| Formula | Space group | Case | Method | Result | measured |
|---|---|---|---|---|---|
| Gd6Os7Al16 | Fm-3m | - | PBE+U | maximum spin magnetic moment on a single atom 6.950 μ_B | - |
| SrMn2As2 | P-3m1 | - | r2SCAN | maximum spin magnetic moment on a single atom 4.073 μ_B | ordered moment 3.6 μB (trigonal CaAl2Si2-type, for Mn, neutron diffraction) |
| Eu$_3$FeO | Pm$\bar{3}$m | - | PBE | maximum spin magnetic moment on a single atom 6.520 μ_B | - |
| KRbMn$_2$F$_6$ | Fm$\bar{3}$m | +1.5% biaxial strain in the (001) plane | PBE | maximum spin magnetic moment on a single atom 4.410 μ_B; strain energy 2.044 meV per atom; average in-plane stress (σ$_{xx}$ + σ$_{yy}$)/2 (tensile > 0) 1.597 GPa | - |
| BaCrS$_2$ | P4/nmm | - | r2SCAN | maximum spin magnetic moment on a single atom 3.630 μ_B | - |
| MnGe$_4$Se$_2$Te$_3$ | I4mm | -1% uniaxial strain along [001] | PBE | maximum spin magnetic moment on a single atom 4.230 μ_B; longitudinal stress in uniaxial tension (+) or compression (−) -0.793 GPa | - |
| LiCoRhF$_6$ | P4$_2$nm | - | r2SCAN | maximum spin magnetic moment on a single atom 2.760 μ_B | - |
| CuFeMo2O8 | C2/c | - | PBE+U | maximum spin magnetic moment on a single atom 4.290 μ_B | - |